DFT results

Q: What does DFT (LDA) give for Sc2InAl3N6 (P31m)?
A: The calculated min. direct gap is 2.995 eV.

Experimentally, bulk WS2 (3R, R3m) has a smallest direct gap of 2.06 eV (77 K, A exciton transition energy, exciton binding not added).
Q: What does PBE+D3(BJ) give for an isolated sheet of rhombohedral tungsten disulphide (4L)?
A: The calculated min. direct gap is 1.683 eV.

Q: What does HSE06@PBE give for ZnMgTe2(11-20) (P3m1, trigonal) (4.4 Å thick layer)?
A: The calculated min. direct gap is 3.607 eV.

Q: What does PBE0@PBE give for a sheet of HfZrS3Se (Pm) (1 layer)?
A: The calculated min. direct gap is 2.440 eV.

Q: What does DFT (LDA) give for GaNO4(100) (I-4, tetragonal) (9.1 Å thick layer)?
A: The calculated min. direct gap is 3.227 eV.

Q: What does SCAN give for magnesium acetylide(001) (I4/mmm, tetragonal) (16.9 Å thick layer)?
A: The calculated min. direct gap is 2.637 eV.

Experimentally, V2O5 (Pmmn) has a smallest direct gap of 2.3 eV (powder, diffuse reflectance).
Task: estimate the PBE+D3(BJ) result for orthorhombic vanadium(V) oxide (Pmmn, orthorhombic).
Answer: calculated min. direct gap 2.022 eV

Q: What does DFT-PBEsol give for Lu4S5O(100) (C2, monoclinic) (9.8 Å thick layer)?
A: The calculated min. direct gap is 2.647 eV.

As measured, bulk AlAs (F-43m) has a smallest direct gap of 3.13 eV.
Q: What does DFT-HSE06 give for aluminum arsenide(110) (10.1 Å thick layer)?
A: The calculated min. direct gap is 1.942 eV.

Task: estimate the HSEsol result for a (110) film of InAs (about 9 Å thick).
Answer: calculated min. direct gap 1.481 eV

Experiment gives CdTe (wurtzite, P63mc) a band gap of 1.53 eV (nanostructure, micro-photoluminescence).
Task: estimate the HSE06@PBE result for hexagonal cadmium telluride(10-10) (11.9 Å thick layer).
Answer: calculated min. direct gap 1.952 eV

As measured, bulk GeS (Pnma) has a smallest direct gap of 1.6 eV (single crystal, room-temperature absorption).
Q: What does HSE06@PBE give for an isolated sheet of orthorhombic germanium monosulfide (Pnma, orthorhombic) (2L)?
A: The calculated min. direct gap is 2.115 eV.

As measured, GeO2 (P3121) has a band gap of 6.6 eV (hexagonal, quartz type).
Task: estimate the DFT-r2SCAN result for hexagonal germania.
Answer: calculated min. direct gap 3.747 eV

In the lab, HfO2 (phase not stated) shows a smallest direct gap of 5.9 eV.
Task: estimate the PBE0@PBE result for hafnia (Pca21, orthorhombic).
Answer: calculated min. direct gap 7.218 eV

Task: estimate the PBE0@PBE result for Al4GeO8(001) (C2/m, monoclinic) (22.7 Å thick layer).
Answer: calculated min. direct gap 4.681 eV

Task: estimate the DFT-PBEsol result for Sn2NiPtHf2(11-20) (R3m, rhombohedral) (4.4 Å thick layer).
Answer: calculated min. direct gap 0.324 eV

When bulk SiC (cubic, F-43m) is measured, the smallest direct gap is 6.0 eV (300 K).
Task: estimate the HSE06@PBE result for 2H-silicon carbide(10-10) (P63mc, hexagonal) (8.0 Å thick hydrogen-passivated film).
Answer: calculated min. direct gap 4.246 eV

In experiments on bulk GeSe2 (P21/c), the band gap is 2.5 eV (crystalline).
Q: What does HSE06@PBE give for the (110) surface of cristobalite-like GeSe2 (I-42d) (10.2 Å film)?
A: The calculated min. direct gap is 2.334 eV.

Task: estimate the DFT-r2SCAN result for InI (Cmcm).
Answer: calculated min. direct gap 1.506 eV

Task: estimate the DFT-HSE06 result for scheelite thorium germanate(001) (8.6 Å thick layer).
Answer: calculated min. direct gap 5.559 eV

Q: What does GLLB-SC give for ZrSn2S6 (C2/m)?
A: The calculated min. direct gap is 2.054 eV.

Q: What does PBE+D3(BJ) give for ZrHfS4 (C2/m, monoclinic)?
A: The calculated min. direct gap is 0.718 eV.

Task: estimate the HSEsol result for CdMgSe2 (P3m1, trigonal).
Answer: calculated min. direct gap 2.135 eV

When bulk PbF2 (CaF2 type, Fm-3m) is measured, the band gap is 5.0 eV (approximate).
Task: estimate the HSE06@PBE result for the (111) surface of PbF2 (Fm-3m) (3.4 Å film).
Answer: calculated min. direct gap 5.835 eV

Task: estimate the DFT-HSE06 result for the (11-20) surface of PbMgSeTe (R3m) (4.3 Å film).
Answer: calculated min. direct gap 2.884 eV

Q: What does DFT-PBEsol give for ScInO3 (R3c)?
A: The calculated min. direct gap is 2.885 eV.

Task: estimate the HSE06@PBE result for SnSi2 (Imm2, orthorhombic).
Answer: calculated min. direct gap 1.236 eV

Experimentally, bulk SiO2 (P42/mnm) has an optical gap of 8.75 eV (single crystal, 290 K, optical absorption threshold).
Task: estimate the DFT-HSE06 result for the (001) face of low cristobalite (silicon dioxide) (5.3 Å thick layer).
Answer: calculated min. direct gap 4.972 eV

Task: estimate the DFT-PBE result for GaAgSbCl(11-20) (R3m, rhombohedral) (6.5 Å thick layer).
Answer: calculated min. direct gap 1.218 eV

Task: estimate the DFT (LDA) result for an isolated sheet of ZrHf3S4Se4 (P3m1, trigonal) (2L).
Answer: calculated min. direct gap 0.401 eV

Experiment gives bulk MgTe (β, wurtzite, P63mc) a band gap of 3.49 eV (direct).
Task: estimate the HSE06@PBE result for wurtzite magnesium telluride(11-20) (6.8 Å thick layer).
Answer: calculated min. direct gap 3.489 eV

Task: estimate the DFT-PBE result for HZO(010) (Pmmn, orthorhombic) (5.4 Å thick layer).
Answer: calculated min. direct gap 2.620 eV